First-principles data

At the PBE level, ordered Cd<sub>0.5</sub>Zn<sub>0.5</sub>S<sub>0.5</sub>Se<sub>0.5</sub> [R3m, #160] shows a calculated lowest direct band-gap energy E<sub>dir</sub> of 0.556 eV. As measured, Cd0.5Zn0.5S0.5Se0.5 (wurtzite, P63mc) has a band gap of 2.45 eV (film, 300 K, optical transmission).